First-principles data

- MoSSe (P3m1): SCAN calculated band gap 0.36 eV [experiment: MoSSe (P3m1): optical gap 1.68 eV (film, 1 layer, photoluminescence)]